Simulation summary

At the DFT-r2SCAN level, monoclinic KCrF₃ shows a V/N of 14.5 A^3/atom. Experiment gives it a volume of 14.55 Å³/atom (diffraction). At the DFT-PBE level, Nb2Ni2RuSi4 in Cmce shows a V/N of 13.5 A^3/atom. According to DFT-PBE, Ba₂SmWO₆ in Fm3̄m has a V/N of 15.7 A^3/atom. According to DFT-PBE, Li₄Rh₂PbGe in I4̄2d has a V/N of 14.9 A^3/atom.